Computed values

HgCd₃S₃Te in R3m, #160 was studied in HSE06 (remark: doubtful: the gap is so narrow that the bands may be inverted), where its average electron effective mass equals 0.07 m0.
NaCuInGaTe₄ in I4̄, #82 was studied in r2SCAN, where its ΔEf equals -0.5 eV atom⁻¹.
rock-salt HfN in Fm-3m (+1.6% uniaxial strain along [111]) was studied in HSE06, where its computed energy band gap equals 0.0 eV. Measurements on unstrained HfN (Fm-3m) find a band gap of 0 eV (a metal, no gap).
rock-salt magnesium sulfide in Fm3̄m, #225 was studied in MS-PBEl, where its V/N equals 18 Å^3/atom. In the lab, it shows a volume of 17.61 Å³/atom (diffraction).
Within vdW-DF-cx, ordered MgSe₀.₂₅Te₀.₇₅ in R3m, #160 is found to have a V/N of 33 Å^3/atom.
BiAg₂GaS₄ in I4̄, #82 was studied in MS-B86bl, where its average electron effective mass equals 0.63 m0.
Within PBEsol, Fe₆Ga₂C in P4/mmm, #123 is found to have a magnetic moment per atom of 1.1 μ_B/atom.
Within PBE0, M-YTaO4 in C2/c (+2% uniaxial strain along [100]) (remark: without LO-TO splitting) is found to have a highest-frequency Γ mode without LO–TO splitting of 825 cm^-1. In the lab, unstrained YTaO4 (C2/c) shows a highest zone-centre phonon of 825 cm⁻¹ (powder, Raman at room temperature).
Within WC, YPdGa₂ in R3̄m, #166 is found to have a V/N of 19 Å^3/atom.
Within HLE17, CdZn₅S₃Se₃ in P3m1, #156 is found to have a computed minimum direct band gap of 2.216 eV.
K₄HClBr₂ in P2/m, #10 (under biaxial strain of +0.75% in the (001) plane) was studied in PET-MAD-S 1.6 (machine-learned potential), where its energy difference ΔE with respect to the unstrained lattice equals 0.284 meV/atom and its average of the two in-plane principal stresses (tension taken as positive) equals 0.189 GPa.
Within TM, tristrontium aluminate (Sr₃Al₂O₆) in I4/mmm, #139 is found to have a V/N of 13 Å^3/atom.
Within HSE06, BaSr2CaO4 in Cmmm (-2.4% biaxial strain in the (001) plane, other dimensions held) is found to have a computed minimum direct band gap of 4.223 eV.
CdHgZnTe₃ in Imm2, #44 was studied in r2SCAN, where its hole conductivity effective mass (directional harmonic mean) equals 0.143 m0.
ScSeF in C2/m, #12 was studied in HSE06+D3 (remark: without LO-TO splitting), where its highest-frequency Γ mode without LO–TO splitting equals 384 cm^-1.
CaAg3Ga in I4mm (on the lattice of BaAg3Ga) was studied in r2SCAN, where its DOS within ~0.2 eV of EF equals 0.434 states/eV per atom.
HfPt₂Ge₃ in Pm, #6 was studied in PET-OMat-S (machine-learned potential) (remark: doubtful: it relaxed to a cell whose proportions differ from the given one's by over 8%; without LO-TO splitting), where its highest-frequency Γ mode without LO–TO splitting equals 223 cm^-1.
B₂PAs in I4̄2d, #122 ([110] axis strained uniaxially by -4.5%) was studied in GFN1-xTB (tight binding), where its energy difference ΔE with respect to the unstrained lattice equals 28.05 meV/atom and its applied uniaxial stress (σ > 0 for tension) equals -16.61 GPa.
Within HSE06, SnHg₂ZnTe₄ in Pmm2, #25 is found to have a ΔEf of -0.3 eV atom⁻¹.
half-Heusler TiPdGe (under biaxial strain of +0.75% in the (110) plane) was studied in PET-OMat-S (machine-learned potential), where its V/N equals 18 Å^3/atom. When unstrained TiPdGe (P-62m) is measured, the volume is 15.52 Å³/atom (293 K, diffraction).
Within HSE06+D3(BJ), Y₃ScS₆ in Cm, #8 is found to have a computed energy band gap of 2.5 eV.
Ca₂PdPtGe₆ in Amm2, #38 was studied in PET-OMat-S (machine-learned potential), where its ΔEf equals -0.5 eV atom⁻¹.
Within vdW-DF-C09, Ca₂MgS₃ in P3̄m1, #164 is found to have an average electron effective mass of 0.42 m0.
SrAg₂Ga in R3̄m, #166 was studied in PET-OMAD-S (machine-learned potential), where its B0 equals 44 GPa.